With r²SCAN+U, we obtain for MoGd2O6 (space group I4_1/acd) a V/N of 13 Å³ per atom.
When TaTe2 (C2/m) is measured, the volume is 26.32 Å³/atom (diffraction). Calculations on 1T'-TaTe2 (space group C2/m) with vdW-DF3-opt2 yield a V/N of 26 Å³ per atom.
With r2SCAN meta-GGA, we obtain for GaCa2N (space group Cmcm) a V/N of 20 Å³ per atom.
Calculations on Ga2Cu2Er (space group I4/mmm) with r2SCAN meta-GGA yield a V/N of 17 Å³ per atom.
Calculations on NaCs2SbBr6 (space group Fm-3m) with r²SCAN+rVV10 yield a V/N of 36 Å³ per atom.
Calculations on SnAlNaSe4 (space group I-4) with HSE06 hybrid DFT yield a V/N of 30 Å³ per atom.
Calculations on Pd2SbTe (space group P-6m2) with r²SCAN+rVV10 yield a V/N of 21 Å³ per atom.
With HSEsol, we obtain for Sn2TiO4 (space group P4_2/mbc) a V/N of 15 Å³ per atom.
With r2SCAN meta-GGA, we obtain for RaCa2O3 (space group P-3m1) a V/N of 17 Å³ per atom.
With r2SCAN meta-GGA, we obtain for LaGeH (space group Cmcm) a V/N of 19 Å³ per atom.
In the lab, MoCaBa2O6 (Fm-3m) shows a volume of 14.71 Å³/atom (diffraction). Calculations on MoCaBa2O6 (space group I4/m) with r2SCAN meta-GGA yield a V/N of 15 Å³ per atom.
Calculations on Au2Mg3 (space group I4/mmm) with r2SCAN meta-GGA yield a V/N of 18 Å³ per atom.
Calculations on TmPb2SbO6 (space group C2/c) with r²SCANh yield a V/N of 14 Å³ per atom.
With r2SCAN meta-GGA, we obtain for Ga2RhLa (space group Cmcm) a V/N of 20 Å³ per atom.
Calculations on Sn4Sb2P (space group R-3m) with r²SCAN+rVV10 yield a V/N of 27 Å³ per atom.
With r2SCAN meta-GGA, we obtain for PrRbO2 (space group R-3m) a V/N of 19 Å³ per atom.
With r²SCAN+rVV10, we obtain for Y3N2 (space group R-3m) a V/N of 18 Å³ per atom.
With r²SCANh, we obtain for K3B5O8(OH)2 (space group Fdd2) a V/N of 13 Å³ per atom.
Calculations on ZrSb (space group Cmcm) with r2SCAN meta-GGA yield a V/N of 24 Å³ per atom.
Calculations on Co12Fe5Sm2C (space group C2/m) with r2SCAN meta-GGA yield a V/N of 13 Å³ per atom.
Calculations on HfNiGe (space group Pnma) with DFT (PBEsol) yield a V/N of 15 Å³ per atom.
Calculations on Ba2Rh2Sn (space group C2/c) with r²SCAN+rVV10 yield a V/N of 26 Å³ per atom.
As measured, InS (Pnnm) has a volume of 23.29 Å³/atom (diffraction). With r2SCAN meta-GGA, we obtain for InS (space group Pnnm) a V/N of 25 Å³ per atom.
Experiment gives Y2SiO5 (C2/c) a volume of 13.32 Å³/atom (diffraction). Calculations on X2-Y2SiO5 (space group C2/c) with r2SCAN meta-GGA yield a V/N of 13 Å³ per atom.
Calculations on TiMoN2 (space group P63/mmc) with r2SCAN meta-GGA yield a V/N of 10 Å³ per atom.
With r2SCAN meta-GGA, we obtain for Ba2Ag2Sn (space group C2/c) a V/N of 31 Å³ per atom.
With r2SCAN meta-GGA, we obtain for Ir5FeMg2B2 (space group P4/mbm) a V/N of 13 Å³ per atom.
Calculations on ScFe10Si2 (space group Immm) with r2SCAN meta-GGA yield a V/N of 12 Å³ per atom.
Measurements on Y2BaTe4 (Pnma) find a volume of 34.95 Å³/atom (diffraction). With r²SCAN+rVV10, we obtain for Y2BaTe4 (space group Pnma) a V/N of 35 Å³ per atom.
With r²SCAN+rVV10, we obtain for CdCu2SiSe3S (space group Cm) a V/N of 21 Å³ per atom.
When Mg3As2 (Pn-3m) is measured, the volume is 22.70 Å³/atom (diffraction). Calculations on trigonal Mg3As2 with HSE06 hybrid DFT yield a V/N of 21 Å³ per atom.
As measured, CoSbS (Pmn21) has a volume of 17.15 Å³/atom (diffraction). With r2SCAN meta-GGA, we obtain for CoSbS (space group P2_13) a V/N of 17 Å³ per atom.